First-principles data

CaY2Se2S2 in P2/m by r2SCAN+rVV10 -> calculated minimum vertical gap between the valence and conduction bands 1.83 eV
Zr5Co2Rh in I4/mcm by DFT-r2SCAN -> volume 18 Å^3/atom
LuNi2Al3 in P6/mmm by DFT-r2SCAN -> volume 15 Å^3/atom
ZrCu5Al7 in Imm2 by DFT-r2SCAN -> volume-specific absorption cross-section σ_abs/V of a small sphere in H₂O (400–700 nm) 10 μm²/μm³, volume-specific absorption cross-section σ_abs/V of a small sphere in H₂O (700–1350 nm) 4.4 μm²/μm³
CrTe2I in C2/m by r2SCAN+rVV10 -> calculated minimum vertical gap between the valence and conduction bands 0.69 eV, calculated band gap including spin-orbit coupling 0.38 eV
CoGaRhO4 in P4122 by r2SCAN+U -> shortest Co–O bond length 1.99 Å, shortest Ga–O bond length 1.99 Å, shortest Rh–O bond length 2.05 Å
Mg8In2Sn in C2/m by DFT-r2SCAN -> real permittivity ε′ at 633 nm -31, ε″(633 nm) 22
Na6MnBr8 in Fm-3m by r2SCAN+U+rVV10 -> volume 27 Å^3/atom
HfRhPtZn in F-43m by DFT-r2SCAN -> wavelength of the reflectance dip 530 nm, reflectivity at the dip wavelength 33 %
C11H12AgBrN2 in P-1 by r2SCAN+SOC -> r2SCAN-calculated gap including spin-orbit effects 3.00 eV
PdPt2Be3 in P-3m1 by DFT-r2SCAN -> ε_2 at 3 eV excluding the intraband (Drude) term 11, ε_2 at 5 eV excluding the intraband (Drude) term 6.2
C10H14Cl4CoN4 in C2/c by DFT-HSE06 -> calculated VBM–CBM gap 4.0 eV
ThBeSn in P63/mmc by DFT-r2SCAN -> absorptive part ε_2 of the interband dielectric function averaged from 800 to 2500 nm 32
K3Mn2USe6 in C2/m by r2SCAN+rVV10 -> U 5f-band center vs. VBM (occupied states) -1.32 eV, electron occupation of the 4p subshell per selenium atom 4.8, Se 4p-band center vs. VBM (occupied states) -2.54 eV
SrSnSeS in Pmm2 by r2SCAN+rVV10 shifted to the HSE06 gap -> static refractive index n(0) 3.40, ε_∞ 11.5, refractive index at 589 nm 3.61, zero-frequency electronic birefringence Δn(0) 0.872, 589 nm birefringence 1.397, direct absorption onset at α = 1 μm⁻¹ 0.63 eV
AgSb in P-1 by DFT-r2SCAN -> ε_2 at 0.5 eV excluding the intraband (Drude) term 20, ε_2 at 0.75 eV excluding the intraband (Drude) term 22, ε_2 at 1 eV excluding the intraband (Drude) term 21, ε_2 at 1.25 eV excluding the intraband (Drude) term 22, ε_2 at 1.5 eV excluding the intraband (Drude) term 22, ε_2 at 2 eV excluding the intraband (Drude) term 23
Al8C3N4 in R-3m by DFT-r2SCAN -> width of the photon-energy range with hyperbolic dispersion 0.73 eV, absorptive part ε_2 of the interband dielectric function averaged from 800 to 2500 nm 1.1
YbCoGa5 in P4/mmm by DFT-r2SCAN -> wavelength of the reflectance dip 660 nm, reflectivity at the dip wavelength 53 %
Ca4NiGa in C2/c by DFT-r2SCAN -> shortest Ca–Ni bond length 2.91 Å, shortest Ca–Ga bond length 3.12 Å
Y2Fe in I4/mmm by r2SCAN+rVV10 -> Fermi-level DOS projected onto Y 4d orbitals (per eV per Y atom) 0.73, Fermi-level DOS projected onto Fe 3d orbitals (per eV per Fe atom) 1.49
LiTlI4 in I-4 by r2SCAN+SOC -> depth of the split-off band below the valence-band maximum 0.89 eV, SOC-induced valence-band spin splitting 0.00 meV, valence-band spin-splitting constant 0.09 eV Å, CB spin splitting 13 meV, conduction-band spin-splitting coefficient α 0.23 eV Å
YZrSe3 in C2 by r2SCAN+rVV10 -> bulk modulus 56 GPa
ZrTaRu in Cmcm by DFT-r2SCAN (remark: metallic, and in good metals electrons carry most of the heat) -> B/G 2.17, longitudinal wave velocity 5.18 km s⁻¹, transverse wave speed c_T 2.77 km s⁻¹, average sound velocity 3.09 km s⁻¹, Debye temperature θ_D 354 K, minimum lattice thermal conductivity κ_min 0.88 W/m·K
CsAsIF3 in C2/m by r2SCAN shifted to the HSE06 gap -> static refractive index n(0) 1.78, ε_∞ 3.17, refractive index at 589 nm 1.83, zero-frequency electronic birefringence Δn(0) 0.137, 589 nm birefringence 0.167, Abbe no. 20
TaNbO5 in Pnma by DFT-HSE06 -> calculated VBM–CBM gap 3.9 eV
orthorhombic La2Ti2O7 in Cmc21 by DFT-HSE06 -> calculated VBM–CBM gap 4.5 eV; vs observed: La2Ti2O7 (P21): optical gap = 4.05 eV (from a Tauc plot, at an unstated temperature, by diffuse reflectance, on a powder)
Ti2NbAuN in P4/mmm by DFT-r2SCAN -> Weiss constant θ 175 K
ordered CuIn0.5Al1.5 in P-4m2 by DFT-r2SCAN -> ρλ figure of merit along the worst transport axis 11.4 ×10⁻¹⁶ Ω m²
Ca2RhCuSn4 in Amm2 by DFT-r2SCAN -> electric field gradient (EFG) V_zz at rhodium nuclei -3.82 ×10²¹ V/m², (V_xx − V_yy)/V_zz at the Rh site 0.82, electric field gradient (EFG) V_zz at copper nuclei -0.51 ×10²¹ V/m², (V_xx − V_yy)/V_zz at the Cu site 0.00, magnitude of the Cu quadrupole coupling constant 2.69 MHz, frequency of the uppermost Cu NQR line 1.34 MHz
Ca5PtAg2 in Pbam by DFT-r2SCAN -> average Bader volume of Ca 16.9 Å³, average Bader volume of Pt 49.6 Å³, average Bader volume of Ag 47.8 Å³
C12H34B12N4 in P-1 by r2SCAN+rVV10 -> valence-band separation E_v1 − E_v2 0.00 eV
Ca8NiAu2 in C2/m by DFT-r2SCAN -> electric field gradient (EFG) V_zz at nickel nuclei -1.99 ×10²¹ V/m², (V_xx − V_yy)/V_zz at the Ni site 0.14, magnitude of the Ni quadrupole coupling constant 7.79 MHz, frequency of the uppermost Ni NQR line 3.91 MHz